compound & space group & system & theory & remark & result & expt. \\
\hline
Sc7GaN8 & P4/mmm & on the lattice of Sc7InN8 & HSE & - & computed direct band gap 1.084 eV & - \\
CuInTeS & #9 & - & PET-OMAD-S (machine-learned potential) & - & atomic volume 24.8 Å³ per atom & - \\
Ta₂Se & #129 & +3% (001) biaxial strain & LDA & - & atomic volume 18.6 Å³ per atom & unstrained Ta2Se (P4/nmm): volume 18.67 Å³/atom (diffraction) \\
In₄GeBi₂S & #121 & - & GGA-PBEsol & without LO-TO splitting & highest-frequency Γ mode without LO–TO splitting 201 cm⁻¹ & - \\
CaH₂ & #136 & - & r²SCAN & - & ρ 1.482 g/cm³; mean distance to the closest neighbouring atom 2.241 Å; lattice parameter a 5.081 Å; lattice constant c 3.654 Å; shortest Ca–X distance (X any atom) 2.241 Å & CaH2 (distorted PbCl2 type, Pnma): density 1.9 g/cm³ \\
ordered Mg₀.₂₅Zn₀.₇₅S & #215 & - & HSE & - & computed energy gap 3.58 eV & Mg0.25Zn0.75S (alloy, P63mc): band gap 3.95 eV (film, 300 K, optical transmission) \\
BaPdCuGa & #160 & - & GGA-PBEsol & - & mean density of states in a window of roughly ±0.2 eV centred on EF 0.617 states/eV per atom; average band velocity magnitude at EF 4.975 10⁵ m/s; polycrystalline shear modulus in the Voigt-Reuss-Hill approximation 21.45 GPa; Hill-averaged Young's modulus 57.24 GPa; elastic tensor component C11 117.5 GPa; elastic tensor component C12 54.14 GPa & - \\
B₄NP₂Sb & #156 & - & PET-OMat-S (machine-learned potential) & - & atomic volume 11.9 Å³ per atom & - \\
Nb₂WAu₂ & #139 & - & LDA & - & formation energy per atom -0.16 eV atom⁻¹ & - \\
Cd₆SnO₈ & #225 & - & MS1 & - & computed direct band gap 0.234 eV & - \\
TaIr & #123 & [100] axis strained uniaxially by +1.5% & HSE & - & frequency of the lowest Γ-point optical mode (negative values denote imaginary frequencies) 122.1 cm⁻¹ & - \\
Nb₃Mo₃NiAl & #25 & - & GGA-PBEsol & - & mean density of states in a window of roughly ±0.2 eV centred on EF 1.202 states/eV per atom; polycrystalline shear modulus in the Voigt-Reuss-Hill approximation 88.82 GPa; Hill-averaged Young's modulus 234.1 GPa; νH 0.318; speed of sound (longitudinal, polycrystalline) 6.154 km/s; shear sound speed (polycrystalline) 3.181 km/s & - \\
Ta₇Mo & #123 & - & GGA-PBEsol & - & atomic volume 17.3 Å³ per atom & - \\
AgAl2Se3I & Cm & on the lattice of AgAl2S3I & HSE & - & computed direct band gap 2.680 eV & - \\
NaIr₂ & #227 & - & r²SCAN & - & formation energy per atom 0.25 eV atom⁻¹ & - \\
KTiO₃ & #12 & - & GGA-PBEsol & - & formation energy per atom -2.36 eV atom⁻¹ & - \\
NbMoSeTe₃ & #156 & +3% (0001) biaxial strain & r²SCAN+rVV10 & - & atomic volume 26.5 Å³ per atom & - \\
HfRuNiAl & #216 & - & RPA@r²SCAN & doubtful: it includes the strain energy of another functional's geometry & formation energy per atom -0.63 eV atom⁻¹ & - \\
MgSc₂In & #47 & - & GGA-PBEsol & - & mean density of states in a window of roughly ±0.2 eV centred on EF 0.960 states/eV per atom; polycrystalline shear modulus in the Voigt-Reuss-Hill approximation 36.90 GPa; Hill-averaged Young's modulus 92.35 GPa; polarization-averaged intraband plasma energy 3.519 eV; mean ρ0 × λ over crystal directions 14.69 10⁻¹⁶ Ω m²; νH 0.251 & - \\
SrAuSb & #187 & +1.6% uniaxial deformation along [112̄0], cell otherwise fixed & GGA-PBEsol & without LO-TO splitting & highest-frequency Γ mode without LO–TO splitting 151 cm⁻¹ & - \\
D019 TiAl₃ & - & - & GGA-PBEsol & - & bulk modulus B0 110 GPa & TiAl3 (I4/mmm): bulk modulus 97 GPa (ultrasonic pulse echo) \\
alarsite (AlAsO₄) & - & +1.5% (0001) biaxial strain & DD-RSH-CAM & - & computed energy gap 9.42 eV & - \\
Hf4Pt3NiGe4 & R3m & - & r²SCAN & - & ρ 12.27 g/cm³; mean distance to the closest neighbouring atom 2.593 Å; lattice parameter a 4.289 Å; lattice constant c 42.02 Å; average distance from the Hf site to the atoms in its nearest-neighbour shell 2.720 Å & - \\
TaIrSi & F-43m & - & HSE & without LO-TO splitting & highest-frequency Γ mode without LO–TO splitting 299 cm⁻¹ & - \\